First-principles data

In the lab, Pd7Se2 (P21/c) shows a volume of 15.45 Å³/atom (diffraction). Calculations on Pd7Se2 (P21/c) (compare: mixture) with DFT-LDA yield a volume V calculated within the local density approximation (LDA) of 14.90 Å3/atom and an E_form calculated within the LDA of -0.173 eV per atom.